Simulation summary

1. orthorhombic bixbyite manganese(III) oxide: BEEF-vdW site-resolved spin magnetic moment of Mn 3.29 μB [expt.: ordered moment 3.1 μB (for Mn, 2 K, neutron powder diffraction)]